With SevenNet-l3i5 (machine-learned potential), we obtain for tetragonal Th2Ag in I4/mcm a volume of 28.3 Å³ per atom. In experiments on it, the volume is 28.06 Å³/atom (diffraction).
With PBEsol, we obtain for NaCl-type NbC a volume of 11.1 Å³ per atom. In experiments on NbC (Fm-3m), the volume is 11.16 Å³/atom (diffraction).
With PBE, we obtain for orthorhombic ordered Ge0.25Si0.75 in Imm2 ((010) plane strained biaxially by +1.5%) a volume of 21.7 Å³ per atom.
With PBEsol, we obtain for TiCuSn in P63mc a volume of 16.4 Å³ per atom.